First-principles data

| Formula | Symmetry | Case | measured | Functional | Remark | Result |
|---|---|---|---|---|---|---|
| C40 VSi2 | P6422 | (0001) surface, 6.4 Å film | - | PW91 | doubtful: it includes the strain energy of another functional's geometry | surface energy per unit area 2.08 J/m2 |
| rutile TiO₂(110) surface | P4₂/mnm, No. 136 | thickness t = 6.5 Å | TiO2 (rutile, P42/mnm): electron affinity 4 eV (single crystal, vacuum-reduced n-type, derived using Au work function 4.9 eV, Au Schottky barrier height) | PBEsol+U | - | EA 4.71 eV |
| MnS2 | P-1 | sheet, 1 layer | - | r²SCAN+D3(BJ) | - | IP 6.09 eV |
| strontium arsenide (Sr₃As₄) | Fdd2, No. 43 | (010) facet, thickness t = 4.4 Å | - | WC | - | EA 2.35 eV |
| BaSeS | Cc, No. 9 | - | - | GGA-PBE | - | a 9.522 Å; unit-cell edge length b 4.913 Å; length of lattice vector c 9.283 Å; density 4.296 g cm⁻³; mean nearest-neighbor separation 2.600 Å; ∠(a, c) of the conventional cell 117.8 deg |
| Mg2ZnO3 | P-3m1 | - | - | r²SCAN | - | heat of formation -2.49 eV/atom |
| NiTe2 | Pa-3 | neutral Te vacancy, 24-atom cell, Te-rich | - | DFT-LDA | doubtful: it includes the strain energy of another functional's geometry | E_f 1.93 eV |
| GeSiN2S | Cm | - | - | PBEsol+D3 | - | effective mass of electrons 0.52 mₑ |
| TaSe2 | P63/mmc | sheet, 5 layers | TaSe2 (P63/mmc): work function 5.5 eV (film, 4 layers, in-situ ultraviolet photoemission) | PBE+D3(BJ) | - | work function φ 5.41 eV |
| yttrium gallium aluminum nitride (YGaAlN₃) | Cc, No. 9 | - | - | r²SCAN | doubtful: it includes the strain energy of another functional's geometry | heat of formation -1.36 eV/atom |
| indium gallium phosphide (InGaP₂) | P3m1, No. 156 | (11-20) facet, thickness t = 6.0 Å | bulk Ga0.5In0.5P (alloy, F-43m): band gap 1.9 eV (298 K, direct, random alloy (disordered Ga/In)) | PBE+D3 | - | theoretical minimum direct energy gap 1.410 eV |
| nickel palladium silicide (NiPdSi₂) | P2₁, No. 4 | (100) facet, thickness t = 9.0 Å | - | r²SCAN | - | surface energy per unit area 0.84 J/m2 |
| Co₂Ni₂Si₇Ge | Fmm2, No. 42 | Cu_{Si} center (site 1 of 5), substitution level 1/14 | - | PET-OMAD-S (machine-learned potential) | - | substitutional energy 0.92 eV |
| cesium potassium platinum carbide (CsKPtC₂) | P3m1, No. 156 | - | - | GGA-PBE | doubtful | static k value 13.6 |
| tantalum oxide (Ta₂O₅) | Cmmm, No. 65 | (010) facet, thickness t = 13.0 Å | - | GGA-PBEsol | - | surface energy per unit area 0.75 J/m2 |
| In₂Ga₂SSe₃ | P3m1, No. 156 | Pb_{In} center (site 1 of 2), Pb doping level: 12.5% | - | PBE+D3(BJ) | doubtful: the moment doesn't fit the electron count, so bands are partly filled on this k-mesh | total magnetic moment per cell 0.710 μB; largest atomic spin magnetic moment 0.108 μB |